DFT results

When Ca₃Tl₃Se₂SCl₃ (#8) is calculated with r2SCAN+rVV10, the formation enthalpy is -1.81 eV/atom.

When Hf₂CB (#141) is calculated with r²SCAN, the cell volume per atom is 13.2 Å3/atom.

We ran r2SCAN+D3(BJ) on Hf₂ZrSnSe₈ (#156) (under +2.4% shear between [11-20] and [0001]) and found that its lowest ω_opt(Γ) (< 0 if imaginary) is 13.12 cm⁻¹.

When rhombohedral KNbO3 (R3m) (+1.5% shear strain between [11-20] and [1-100]) is calculated with BLYP, the calculated smallest direct gap is 3.160 eV.

We ran HSE06 on Ga₄BNP₄ (#8) and found that its cell volume per atom is 16.4 Å3/atom.

When ZrCdNAs (#166) (in the unit cell of ThCdNAs) is calculated with TM, the calculated band gap E_g is 0.00 eV.

We ran PBEsol on Cd2Zn3Te5 (I-4m2) and found that its hole eff. mass (directional harmonic avg.) is 0.166 m₀, its G_VRH is 19.12 GPa, its Young's modulus E in the Hill approximation is 50.42 GPa, its elastic tensor component C11 is 76.08 GPa and its elastic tensor component C12 is 23.78 GPa.

We ran rev-vdW-DF2 on HfSnS₄ (#164) (+1.5% biaxial strain parallel to (0001)) and found that its cell volume per atom is 23.2 Å3/atom.

When Ag₂CdSiSe₃Te (#8) is calculated with SevenNet-l3i5 (machine-learned potential), the cell volume per atom is 28.0 Å3/atom.

We ran B3PW91 on HfZr2TiO8 (Cmm2) and found that its calculated band gap E_g is 4.55 eV.

When Cs2LiGaCl6 (P-3m1) is calculated with r²SCAN (remark: without LO-TO splitting), the highest optical phonon frequency at Γ is 358 cm⁻¹.

We ran PBEsol on BSb (#136) (remark: without LO-TO splitting) and found that its highest optical phonon frequency at Γ is 662 cm⁻¹.

We ran HSEsol on HfTiNbAu (#99) and found that its cell volume per atom is 17.8 Å3/atom.

We ran HSE06 on MgZnTh₂N₄ (#25) and found that its formation enthalpy is -1.10 eV/atom.

When LiTaO2 (P63/mmc) is calculated with PBEsol, the ⟨ε_∞⟩ is 7.719, the average lattice thermal conductivity at 300 K is 27.08 W/mK, the basal-plane (⊥ c) lattice thermal conductivity at T = 300 K is 37.10 W/mK, the lattice thermal conductivity κ_L along c at 300 K is 7.049 W/mK, the orientation-averaged phonon thermal conductivity at 300 K for isotopically pure material is 27.22 W/mK and the polarization-averaged long-wavelength refractive index is 2.778.

When Al8As7N (F-43m) is calculated with PBEsol, the cell volume per atom is 20.8 Å3/atom.

When Zr₂Ge (#140) is calculated with BEEF-vdW, the DOS near E_F (about ±0.2 eV) is 0.506 states/eV per atom, the G_VRH is 85.19 GPa, the Young's modulus E in the Hill approximation is 207.0 GPa, the elastic tensor component C11 is 219.3 GPa, the elastic tensor component C12 is 69.93 GPa and the elastic tensor component C13 is 71.22 GPa.

When Mg₂Cd₂HgSe₅ (#44) is calculated with PBEsol, the lowest ω_opt(Γ) (< 0 if imaginary) is 24.82 cm⁻¹.

When MgHfIrAl (#216) is calculated with rSCAN, the cell volume per atom is 16.3 Å3/atom.

When Ta₃Ag₂Au (#12) is calculated with HSE06, the bulk modulus is 182 GPa.

When Rb₂ZrBr₆ (#87) is calculated with evGW0@r2SCAN, the calculated band gap E_g is 5.47 eV.

Experimentally, unstrained CaF2 (Fm-3m) has an optical gap of 11.11 eV (single crystal, synchrotron normal-incidence reflectance). When alpha-CaF₂ (+3% biaxial strain parallel to (110)) is calculated with PBEsol, the calculated band gap E_g is 6.99 eV.

When NiAuSn₄ (#123) is calculated with HISS, the cell volume per atom is 22.3 Å3/atom.

We ran PBEsol on AlInGa₂S₄Se₂ (#1) (remark: doubtful: it relaxed to a cell whose proportions differ from the given one's by over 8%) and found that its aggregate compressional wave velocity V_P is 3.682 km/s, its polycrystalline shear wave velocity is 2.097 km/s and its elastic Debye temperature θ_D is 243.0 K.

When Zr₂AuAg (#47) is calculated with PBEsol, the formation enthalpy is -0.31 eV/atom.

We ran DD-RSH-CAM on Al₂Cu₂S₂TeSe (#8) (in the unit cell of Sc₂Cu₂S₂TeSe) and found that its calculated band gap E_g is 1.51 eV.

When SrAg2GaZn (Imm2) is calculated with HSE06, the DOS near E_F (about ±0.2 eV) is 0.371 states/eV per atom.

We ran SevenNet-l3i5 (machine-learned potential) on Fe₂Si (#164) (+1% biaxial strain parallel to (0001)) and found that its cell volume per atom is 10.9 Å3/atom.

When Hf₃ZrC₄ (#187) is calculated with HSE12+SOC, the calculated band gap E_g is 0.00 eV.

We ran r²SCAN on Al₆PAs₂Sb₃ (#156) (remark: without LO-TO splitting) and found that its highest optical phonon frequency at Γ is 432 cm⁻¹.

We ran PBEsol on Al4SeS5 (P1) and found that its aggregate compressional wave velocity V_P is 4.867 km/s, its polycrystalline shear wave velocity is 2.937 km/s and its elastic Debye temperature θ_D is 345.1 K.

When Sc₄Au₃In (#166) (-1% biaxial strain parallel to (10-10)) is calculated with r²SCAN, the DOS near E_F (about ±0.2 eV) is 0.659 states/eV per atom, the strain energy E_s is 1.962 meV atom⁻¹ and the average in-plane stress (tensile positive) is -1.599 GPa.